Simulation summary

Calculations on VMoC2 (space group P4/mmm) (+0.75% biaxial strain in the (110) plane) with GGA-PBEsol yield a density of states within about 0.2 eV of the Fermi energy of 0.578 states/eV per atom and a mean Fermi speed of 5.212 10⁵ m/s. With DFT-LDA, we obtain for MnMoS3 (space group P21/m) (remark: not the ground state) a density of states within about 0.2 eV of the Fermi energy of 0.494 states/eV per atom, a spin polarization near the Fermi level of -0.75 % and a maximum site-projected spin moment of 1.588 μB. Calculations on A15 Zr3Au (space group Pm-3n) with DFT-LDA yield a density of states within about 0.2 eV of the Fermi energy of 1.063 states/eV per atom. With GGA-PBE, we obtain for a 2D slab of CoTe₂ (cobalt ditelluride) (-1% equibiaxial in-plane strain) a density of states within about 0.2 eV of the Fermi energy of 0.607 states/eV per atom, a strain energy Es of 1.912 meV per atom and a mean normal membrane stress (tension positive) of -0.751 N/m. Calculations on tetragonal Ge₃Sn (space group P-4m2) (uniaxially strained by +2.4% along [110]) with TPSS yield a density of states within about 0.2 eV of the Fermi energy of 0.064 states/eV per atom, a strain energy Es of 3.154 meV per atom and a σ (uniaxial, tension positive) of 1.586 GPa. Calculations on orthorhombic Al₃CoCu₃ (space group Imm2) (ε_biax = +2.25% in the (100) plane) with GGA-PBEsol yield a density of states within about 0.2 eV of the Fermi energy of 0.392 states/eV per atom and a strain energy Es of 7.614 meV per atom. Calculations on cubic CMn₃Sn (space group Pm-3m) with GGA-PBEsol yield a density of states within about 0.2 eV of the Fermi energy of 0.744 states/eV per atom, a spin polarization near the Fermi level of -39.62 % and a maximum site-projected spin moment of 1.035 μB. As measured, CMn3Sn (Pm-3m) has an ordered moment of 2.4 μB (cubic antiperovskite, powder, for Mn, neutron diffraction). With r2SCAN+D3(BJ), we obtain for monoclinic BaBi₂LaSb₂ (space group Cm) a density of states within about 0.2 eV of the Fermi energy of 0.564 states/eV per atom. Calculations on orthorhombic CdMgNiY₂ (space group Cmmm) (with the lattice vectors of MgY₂NiCu) with DFT-LDA yield a density of states within about 0.2 eV of the Fermi energy of 0.885 states/eV per atom. With GGA-PBEsol, we obtain for cubic Fe₂GaIr (space group Fm-3m) a density of states within about 0.2 eV of the Fermi energy of 1.128 states/eV per atom, a mean Fermi speed of 2.758 10⁵ m/s, a spin polarization near the Fermi level of -49.56 % and a maximum site-projected spin moment of 2.205 μB. With GGA-PBE, we obtain for Ag2NiGe (space group P3m1) (at 5 GPa) (remark: doubtful: the k-mesh, or the interpolation on it, may be too coarse) a density of states within about 0.2 eV of the Fermi energy of 0.342 states/eV per atom and a mean Fermi speed of 5.928 10⁵ m/s. With GGA-PBEsol, we obtain for monoclinic Au₃CuSn₄ (space group C2/m) (ε_biax = +2% in the (001) plane) a density of states within about 0.2 eV of the Fermi energy of 0.337 states/eV per atom, a strain energy Es of 5.981 meV per atom and an avg. in-plane stress (+ = tension) of 2.238 GPa.